Computed values

Crystal  Symmetry  Theory  Bulk modulus [GPa]  experiment
IrNiMg2O6  R3, no. 146  r2SCAN  163  -
GdRhIn5  P4/mmm  r2SCAN  78  -
RbInTe  Cmcm  r2SCAN+rVV10  23  -
La2SnTe  R-3m  r2SCAN+rVV10  51  -
CsSb2F7  C2/c, no. 15  r2SCAN+rVV10  23  -
Bi2TeS2  Pnma, no. 62  r2SCAN+rVV10  22  -
Co2Sm3Ge7  Cmmm, no. 65  r2SCAN  102  -
δ-GaSe  -  r2SCAN+rVV10  32  GaSe (P-6m2): bulk modulus 35.5 GPa (synchrotron X-ray diffraction in a diamond anvil cell)